Computed values

crystal; symmetry; experimental value; theory; result
CsLaI3; P63/mmc; -; r2SCAN+rVV10; volume per atom 47 Å3/atom
orthorhombic LiCN; Pmmn; -; HSE06; theoretical VBM–CBM gap 5.8 eV
CdF2; P-62m; -; HSE06; magnetic moment per atom 0.0 μB/atom
trigonal RhCuF6; P312; -; r²SCAN; E_f -1.8 eV/atom
orthorhombic NiAsS; Pca2_1; NiAsS (gersdorffite, P213): density = 5.964 g/cm³ (299 K, X-ray diffraction); PBE; "mass per unit volume 5.93 g/cc; energy relative to competing phases 8 meV/atom; cohesion energy 3.92 eV/atom; DOS at E_F 0.65 per eV per atom"
monoclinic La2I5; P2_1/m; volume = 39.52 Å³/atom (293 K, diffraction); r2SCAN+rVV10; volume per atom 40 Å3/atom
monoclinic Ac2HAsO2; Cm; -; LDA; volume per atom 19 Å3/atom
trigonal MnLiTe2; P3m1; -; PBE; "maximum magnetic moment on an individual atom 3.87 μ_B; μ_0M 0.38 T; absolute spin polarisation at the Fermi level 79 %; lowest energy among non-FM spin configurations, referenced to FM 32 meV per magnetic atom"